revPBE run on iron monoxide (FeO) [P4_2/mmc], (101) surface plane, t_film = 7.3 Å (remark: not the ground state) finished: net moment = 1.5 μB/atom
LDA run on SnSi4C3Ge2(100) [I-4m2], t_film = 6.9 Å finished: density of states within about 0.2 eV of the Fermi level = 0.227 states/eV per atom
r2SCAN run on indium mononitride (InN), (10-10) slab, ~12 Å thick finished: ionization energy = 5.3 eV
r2SCAN run on NaAlSi [P4/nmm], neutral O at an interstitial site (O_i), 24-site supercell finished: largest shift of a host atom = 0.323 Å
revTPSS run on LaLuY2O6 [P3m1] finished: mean electron mass = 1.51 m_e
PBE run on MgCd5O6 [P3m1] finished: density = 5.849 g/cm³, mean distance to the nearest neighbour = 2.159 Å, lattice constant a = 3.590 Å, lattice constant c = 17.36 Å, mean distance from Cd to its 4 nearest neighbours = 2.211 Å
HSE06@PBE run on 1T-hafnium(IV) sulfide, 2D sheet, layer count 1 finished: ionization energy = 6.9 eV
PBEsol run on As15Te [C2/m], close pair finished: shortest distance between the two Te atoms = 2.983 Å
PBE run on Mg3Zn2O5 [R-3m], neutral Zn vacancy, 40-atom cell finished: net spin moment of the cell = 1.963 μB, largest spin moment on one atom = 0.176 μB
PBE+D3(BJ) run on In3Ga3S2Se4 [Cm] finished: energy of formation = -0.6 eV/atom
HSE06@PBE run on CdZn4S5 [Cm], neutral S vacancy (V_S) (site 1 of 5), 30-site supercell finished: computed widest gap near the Fermi level = 2.678 eV, computed gap between filled and empty levels = 2.678 eV; vs measured: CdZn4S5 (alloy, F-43m): band gap = 3.25 eV (film, 190 nm, optical absorption)
HSE06@PBE run on trisilicon tetranitride (Si3N4), (0001) slab, ≈7 Å thick, N → P substitution at the outermost N sites finished: computed band gap = 2.8 eV
rev-vdW-DF2 run on tungsten(IV) sulfide (WS2), 2D sheet finished: ionization energy = 5.9 eV
r2SCAN run on Zr2CN [R-3m] finished: density of states within about 0.4 eV of the Fermi level = 0.237 states/eV per atom
r²SCAN+rVV10 run on Sn2Ge6TeSSe6 [Cm] finished: mean electron mass = 0.30 m_e
PBE run on carbon (C), F on a lattice site (F_C) in a sheet, 1 out of 32 (remark: doubtful) finished: net spin moment of the cell = 0.333 μB, largest spin moment on one atom = 0.039 μB